Sc$_{2}$TaB$_{6}$ (P6/mmm) by r2SCAN meta-GGA → calculated band-gap energy 0.00 eV
V$_{3}$SiC (Cmcm) by r2SCAN meta-GGA → K$_{0}$ 230 GPa
nickel pyrovanadate (P2$_{1}$/c), (10$\bar{1}$) slab by r2SCAN meta-GGA → E$_{surf}$ 0.76 J/m^2
PtSi$_{3}$P$_{2}$ (P1), temperature: 300, grain: 20, mass of: Pt, mass: 28.1 by Boltzmann equation in r2SCAN, with Pt's mass set to 28.1 → average lattice thermal conductivity at 300 K (BTE, r2SCAN) with the atomic mass of one element changed 48.44 W/(m·K), lattice thermal conductivity along the most conductive direction at 300 K (BTE, r2SCAN, atomic mass of one element changed) 51.89 W/(m·K), lattice thermal conductivity along the least conductive direction at 300 K (BTE, r2SCAN, one element's atomic mass modified) 45.52 W/(m·K), κ$_{L}$,max/κ$_{L}$,min at 300 K (r²SCAN, BTE, mass of one element modified) 1.14, orientationally averaged lattice thermal conductivity κ$_{l}$ at 300 K with monoisotopic elements and mass substitution on one species (Peierls–Boltzmann equation, r2SCAN) 49.29 W/(m·K), mean phonon Γ/ω at 300 K (r2SCAN BTE, atomic mass of one species altered) 0.25 %
FeCo5Al4 (R-3m) by r2SCAN meta-GGA → second-largest principal plasma energy ħω_p as a fraction of the largest 1, solar-weighted absorptance of a planar surface 43 %, daylight transmittance at a film thickness of 200 nm 0.00 %, localized surface plasmon resonance quality factor −ε$_{1}$/ε$_{2}$ at 555 nm 0.00, 555 nm reflectivity 55 %, variation of reflectance R with polarisation at 555 nm 5 points
Li2Tl2GeTe4 (Fmm2) by r2SCAN+rVV10 → mass per unit volume 6.37 g/cm3, E$_{hull}$ (compound itself excluded from the hull) 20 meV atom⁻¹, cohesive energy of the solid 2.97 eV per atom
germanium dioxide (Fdd2) by a photodiode's simulation (drift-diffusion, with HSE06's gap and AMSET on r2SCAN's bands) (remark: for evenly absorbed light, since the calculation absorbs none) → PD bandwidth 1.85 GHz, saturation photocurrent density 726.4 A/cm²
Sb$_{2}$O(SO$_{4}$)(TeO$_{3}$) (P$\bar{1}$) by r2SCAN meta-GGA → K$_{0}$ 39 GPa
SrTi(AsO$_{4}$)$_{2}$ (C2/m) by TASK → calculated TASK band gap indirectness (E$_{dir}$ − E$_{g}$) 0.00 eV
iron(II) thiocyanate (C2/m) by r2SCAN meta-GGA → K$_{0}$ 19 GPa
SrAg4Ge2 (Cmmm), (131) surface by r2SCAN meta-GGA → electron work function 4.04 eV
Ag$_{2}$MgSiS$_{4}$ (Pc), (011) slab by r2SCAN+rVV10 (remark: perhaps lowered by a distortion) → E$_{surf}$ 0.49 J/m^2
BaMgIn$_{3}$ (I$\bar{4}$m2) by r2SCAN meta-GGA → second-largest principal plasma energy ħω_p as a fraction of the largest 1, solar-weighted absorptance of a planar surface 43 %, daylight transmittance at a film thickness of 10 nm 20 %, localized surface plasmon resonance quality factor −ε$_{1}$/ε$_{2}$ at 633 nm 0.01, 633 nm reflectivity 57 %, variation of reflectance R with polarisation at 633 nm 6 points
Sr$_{2}$TmTaO$_{6}$ (P2$_{1}$/c) by r2SCAN meta-GGA → lattice contribution to the thermal conductivity at 300 K, maximized over direction (Boltzmann equation, r2SCAN functional) 3.54 W/(m·K)
Al$_{2}$MoO$_{6}$ (P4$_{2}$/mnm) by HSE06 hybrid DFT → average volume per atom 9.5 Å³/atom
CsYHgSe$_{3}$ (Cmcm) by HSEsol, of the electrons alone, at long wavelengths → optical anisotropy Δn 0.399, refraction index 2.337
AlB2-type TaB2 (P6/mmm) by r2SCAN, from the optical spectrum → ħω_p (Drude) 9.33 eV
PtGaSn (F$\bar{4}$3m) by r2SCAN meta-GGA → shear modulus 28 GPa, elastic modulus 78 GPa
rock salt indium arsenide (Fm$\bar{3}$m) by r2SCAN meta-GGA → shear modulus 33 GPa, elastic modulus 86 GPa [experimental value: InAs (F-43m): shear modulus 30.5 GPa (isotropic average), Young's modulus 74 GPa]
Sr2Ni5Zn5 (Pmmm), (001) surface, no spin by r2SCAN meta-GGA → E$_{surf}$ 1.02 J/m^2
TbTiSi (P4/nmm) by r2SCAN meta-GGA → average volume per atom 20.8 Å³/atom [experimental value: volume 20.44 Å³/atom (diffraction)]
KCu2H3P2O8F2 (C2/m) by r2SCAN+U → K$_{0}$ 48 GPa
CsErZnTe$_{3}$ (Cmcm), (010) slab by r2SCAN+rVV10 (remark: 4f levels left out) → ionization potential (IP) 2.61 eV
D022 VNi$_{3}$ (I4/mmm) by revTPSS → average volume per atom 10.7 Å³/atom [experimental value: volume 11.31 Å³/atom (diffraction)]
Mn$_{3}$Rh$_{13}$ (Im$\bar{3}$m), double counting: fixed, bands: r2scan, kelvin: 600 by r2SCAN+DMFT at 600 K with a fixed double counting → relative resistivity variation (assumed scattering rate 1/τ → 0.1/τ) 31 %, paramagnetic-state power factor at 600 K from dynamical mean-field theory 0.1 μW/(cm K²), electronic thermal conductivity κ$_{e}$ in the paramagnetic state at 600 K from DMFT 46.5 W/(m·K)
CuSbS$_{3}$ (R$\bar{3}$) by r2SCAN+rVV10 → lattice contribution to the thermal conductivity at 300 K, maximized over direction (Boltzmann equation, r2SCAN functional) 17.60 W/(m·K)
Ba$_{4}$Se$_{3}$S (I4/mmm) by G0W0@r2SCAN (with r2SCAN's spin-orbit coupling added) → calculated minimum direct band gap (G0W0+SOC) 3.51 eV, calculated G0W0+SOC direct–fundamental gap difference 0.00 eV
MgCdS$_{2}$ (P$\bar{4}$m2) by strained cells' stresses (r2SCAN) → longitudinal elastic constant c$_{l}$ (input to AMSET) 85 GPa
NdGaO3 (Pnma), (121) surface by r2SCAN meta-GGA (remark: 4f levels left out) → ionization potential (IP) 6.55 eV
V$_{2}$AlN (P6$_{3}$/mmc) by r2SCAN meta-GGA → max. atomic moment 0.72 Bohr magnetons, magnetic polarization J 0.00 T, Fermi-level spin polarization magnitude 0.00 %, energy of the lowest non-ferromagnetic order relative to the ferromagnetic state -15 meV per magnetic atom
rock salt lanthanum monotelluride (Fm$\bar{3}$m) by r2SCAN+rVV10 → ω$_{p}$,a 5.08 eV, b-axis plasma frequency 5.08 eV, plasma frequency for light polarized along c 5.08 eV, ħω_p (largest principal component) 5.08 eV
CuHgMn2O6 (C2/m) by r2SCAN+U → lowest optical phonon frequency ω$_{opt}$(Γ) 67 cm-1